First-principles data

formula  symmetry  case  experiment  theory  remark  result
double perovskite Ba2NiWO6  -  -  -  MS2  -  net magnetization 0.20 μB per atom
NaCl-type ZnSe  -  -  -  DFT-LDA  -  D(E) averaged from about 0.2 eV below to about 0.2 eV above EF 0.343 states/eV per atom; avg. Fermi velocity vF 5.317 10⁵ m/s
hexagonal tungsten ruthenium silicide WRuSi  P-62m, no. 189  -  -  WC  doubtful: it includes the strain energy of another functional's geometry  enthalpy of formation -0.25 eV per atom
trigonal CdZn2S2Se  P3m1, no. 156  (0001) biaxial strain, ε = -2.4%  -  DFT (PBE)  -  theoretical minimum direct energy gap 0.628 eV
tetragonal strontium aluminum lead oxide SrAl2PbO6  P4/mmm, no. 123  at 2 gigapascals  -  DFT (PBE)  -  V/N 10.9 A^3/atom
monoclinic Ag5CuSn2 intermetallic  P21/m, no. 11  -1.2% strain applied along the [001] axis  -  DFT (PBEsol)  -  V/N 17.4 A^3/atom
zincblende TiC  -  -  TiC (Fm-3m): volume 10.13 Å³/atom (diffraction)  RPBE  -  V/N 13.5 A^3/atom
Ge3Si5  Cm  -1.5% biaxial strain in the (100) plane  -  DFT (r2SCAN)  -  E_strain 6.146 meV/atom; mean biaxial stress (tension positive) -2.918 GPa
ZrSeTe  -  free-standing 2D crystal  -  DFT (PBEsol)  -  enthalpy of formation -1.09 eV per atom
rhombohedral SnSiGe2  R-3m, no. 166  (0001) biaxial strain, ε = +0.75%  -  DFT (PBE)  -  lattice strain Δd/d0 of the (0001) planes -0.407 %
trigonal tin silicide SnSi3  P3m1, no. 156  (0001) biaxial strain, ε = +0.8%  -  GFN1-xTB (tight binding)  -  E_strain 1.146 meV/atom; mean biaxial stress (tension positive) 1.026 GPa
hexagonal hafnium molybdenum nitride HfMoN2  P-6m2, no. 187  (0001) biaxial strain, ε = +0.75%  -  DFT (PBEsol)  -  lattice strain Δd/d0 of the (0001) planes -0.628 %
MgZnO2  P3m1  -0.75% biaxial strain in the (0001) plane  MgZnO2 (alloy, P63mc): band gap 4.5 eV (film)  HSE06@PBE  -  theoretical minimum direct energy gap 3.593 eV
monoclinic CSi7  Pm, no. 6  -  -  DFT (r2SCAN)  -  theoretical band gap 0.00 eV
wurtzite InN  P63mc  -2.25% biaxial strain in the (11-20) plane  InN (F-43m): highest zone-centre phonon 457 cm⁻¹ (film, Raman scattering)  DFT (PBEsol)  without LO-TO splitting  top zone-centre optical mode 574 cm⁻¹
CoNiSi  Amm2  -  -  DFT (r2SCAN)  -  theoretical band gap 0.00 eV
orthorhombic AlBP2  Pmm2, no. 25  -  -  rSCAN  -  hole effective mass (harmonic mean over directions) 0.540 m₀
trigonal TaNb3Co8 intermetallic  P3m1, no. 156  spin-unpolarized  -  DFT (PBEsol)  -  a 4.695 Å; c-axis length 7.657 Å; ρ_calc 10.58 g cm⁻³; mean nearest-neighbour distance 2.471 Å
hexagonal TiMoSe2Te2  P-6m2, no. 187  constrained to the WMoSe2Te2 lattice  -  PBE+D3(BJ)  -  mean nearest-neighbour distance 2.639 Å; avg. NN distance at the Ti site (6 neighbors) 2.731 Å
PbRu3O8  Cmmm  -  -  DFT (PBE)  -  enthalpy of formation -0.95 eV per atom
HfZr2N3  P-3m1  -  -  WC  doubtful: it includes the strain energy of another functional's geometry  relative energy vs. P-6m2 ordering 0.854 meV/atom
ferroelectric LiTaO3  -  +2.4% biaxial strain parallel to (11-20), zero out-of-plane strain  unstrained LiTaO3 (R3c): smallest direct gap 4.9 eV (298 K)  HSE06@PBE  -  theoretical minimum direct energy gap 5.552 eV
orthorhombic SiSe2  -  (001) biaxial strain, ε = +1.5%  unstrained SiSe2 (Ibam): volume 28.25 Å³/atom (diffraction)  CHGNet 0.3.0+D3(BJ) (machine-learned potential)  -  V/N 26.7 A^3/atom
tetragonal barium zirconium titanium oxide Ba3ZrTi2O9  P4mm, no. 99  +1% strain along [001], no Poisson relaxation  -  DFT (r2SCAN)  -  mean nearest-neighbour distance 2.158 Å; shortest O–neighbor distance in the first coordination shell 1.864 Å; largest O–ligand distance in the first coordination shell 2.123 Å